Computed values

At the PBEsol level, FeSi-type RuSi [P213] (-2% biaxial strain in the (111) plane) shows a lowest ω_opt(Γ) (< 0 if imaginary) of 166.7 cm-1. At the r²SCAN+rVV10 level, CrSiTe3 [R-3] (+2.4% uniaxial strain along [1-100]) shows a maximum atom-resolved spin moment of 3.330 μB. Experiment gives unstrained CrSiTe3 (rhombohedral van der Waals layered, R-3) an ordered moment of 2.8 μB (single crystal, for Cr, 2 K, isothermal magnetization).